compound & symmetry & system & experimental value & theory & resistivity ρ at 300 K [μΩ cm] \\
\hline
hexagonal ZnCu6Si & P-6m2 & - & - & PBEsol & 6.5 \\
hexagonal HfSi2 (hafnium disilicide) & P6_422 & keeping the TaSi2 lattice & unstrained HfSi2 (Cmcm): resistivity 50 μΩ cm (295 K) & r2SCAN & 12.2 \\
tetragonal CaIr2SiP & I4mm & - & - & PBEsol & 17.3 \\
monoclinic TaNbTiSi6 & P2 & - & - & r2SCAN & 15.5 \\